First-principles data

## NbPt2Se3Te3 (No. 156)
r2SCAN+D3(BJ) results
remark: without LO-TO splitting
ω_max(Γ): 251 cm^-1

## TiMoS3Se (No. 156), +0.75% uniaxial deformation along [11-20]
r2SCAN+D3(BJ) results
remark: without LO-TO splitting
ω_max(Γ): 426 cm^-1

## V3Ni2 (No. 139), +2% uniaxial deformation along [001]
DFT (r2SCAN) results
remark: without LO-TO splitting
ω_max(Γ): 296 cm^-1

## chalcopyrite CuGaSe2 (I-42d), -1.6% uniaxial strain along [100]
DFT (r2SCAN) results
remark: without LO-TO splitting
ω_max(Γ): 247 cm^-1
observed: unstrained CuGaSe2 (I-42d): highest zone-centre phonon 257 cm⁻¹ (polarised infrared reflectivity)